{"formula": "In₃Ag", "sg": "No. 123", "xc": "HSE06", "heat of formation [eV per atom]": -0.01}
{"formula": "SrBaLi₂P₂", "sg": "No. 44", "xc": "MS2", "remark": "doubtful: it includes the strain energy of another functional's geometry", "heat of formation [eV per atom]": -1.05}
{"formula": "Rb₃PSe₄", "sg": "No. 217", "xc": "HSE06", "heat of formation [eV per atom]": -0.95}
{"formula": "Cu₂SiTe₃", "sg": "No. 44", "xc": "PBEsol", "heat of formation [eV per atom]": -0.04}
{"formula": "BiMgCaSrSb", "sg": "No. 36", "xc": "PBEsol", "heat of formation [eV per atom]": -0.89}
{"formula": "Al₂Ga₃P₃As₂", "sg": "No. 160", "xc": "PET-OMAD-S (machine-learned potential)", "heat of formation [eV per atom]": -0.42}
{"formula": "YSi₂TaO₈", "sg": "No. 119", "xc": "r2SCAN", "heat of formation [eV per atom]": -3.22}
{"formula": "BSF", "sg": "No. 11", "xc": "vdW-DF3-opt1", "heat of formation [eV per atom]": -1.55}
{"formula": "strontium zinc oxysulfide", "sg": "No. 186", "xc": "r2SCAN", "heat of formation [eV per atom]": -2.07}
{"formula": "CuZnAl4", "sg": "I41/amd", "xc": "PBEsol", "heat of formation [eV per atom]": -0.07}
{"formula": "PbAgCsF₆", "sg": "No. 149", "xc": "r²SCAN+SOC", "heat of formation [eV per atom]": -2.13}
{"formula": "TlKGeCl₆", "sg": "No. 216", "xc": "PET-OMat-S (machine-learned potential)", "heat of formation [eV per atom]": -1.33}
{"formula": "NbScGe", "sg": "No. 129", "xc": "OFR2", "heat of formation [eV per atom]": -0.69}
{"formula": "TiZr₂S₃Se₃", "sg": "No. 156", "xc": "LDA", "remark": "doubtful: it includes the strain energy of another functional's geometry", "heat of formation [eV per atom]": -1.40}
{"formula": "powellite (calcium molybdate)", "xc": "r2SCAN", "remark": "doubtful: it includes the strain energy of another functional's geometry", "heat of formation [eV per atom]": -2.80, "measured": "formation enthalpy -1546 kJ/mol (298 K, Kubaschewski's thermochemical tables)"}
{"formula": "AgLaSrS₃", "sg": "No. 12", "xc": "r2SCAN", "heat of formation [eV per atom]": -1.90}